rhombohedral bismuth iron oxide (R3c) | HSE06, corrected for spin-orbit coupling | calculated band-gap energy 3.5 eV
omeiite (OsAs2) (Pnnm) | r²SCANh | length of lattice vector a 5.403 Å | b-axis length 6.191 Å | c 3.026 Å; vs measured: a = 5.412, b = 6.19, c = 3.013 Å (diffraction, on the paper's own axes)